Computed values

- Ca2CoTeO6 [P2_1/c]: r2SCAN+rVV10 largest atomic magnetic moment 2.54 μ_B, saturation magnetization 0.00 T, energy of the lowest non-ferromagnetic order relative to the ferromagnetic state -17 meV per magnetic atom [experiment: ordered moment 2.37 μB (for Co, 2.2 K, neutron powder diffraction)]
- CdFe2SiN4 [Pmn2_1]: r²SCAN cell volume per atom 11.7 A^3/atom
- SnNbS2 [P63/mmc]: r²SCAN magnetization M 0.00 μB/atom
- YTh2SiN5 [Ccce]: G0W0 with the Wannier-Mott model (from r2SCAN) (remark: with the binding by the Wannier-Mott model) calculated G0W0+BSE optical gap 2.51 eV
- LuCuTe2 [P3m1]: r2SCAN+rVV10 magnetization M 0.00 μB/atom
- triclinic CaGe2O5: G0W0@r2SCAN calculated minimum direct gap minus fundamental gap from G0W0, excluding exciton binding 0.04 eV
- Tl2AgAsSe4 [I-42m]: r2SCAN+rVV10 calculated E_gap 0.61 eV
- CsAcO2 [R-3m]: r2SCAN+rVV10 crystal density 7.23 g/cc, energy above the convex hull of competing phases -64 meV/atom, energy of cohesion 5.38 eV per atom
- Fe2RuAl6 [C222]: r²SCAN cell volume per atom 13.3 A^3/atom
- KCo2F7 [I4/mmm]: r2SCAN+U largest atomic magnetic moment 2.94 μ_B, saturation magnetization 0.00 T, energy of the lowest non-ferromagnetic order relative to the ferromagnetic state -113 meV per magnetic atom
- MnMo2O7 [R-3]: r2SCAN+U calculated E_gap 2.44 eV
- YCo2Si2 [I4/mmm], compare: elements: LDA calculated LDA band gap 0.00 eV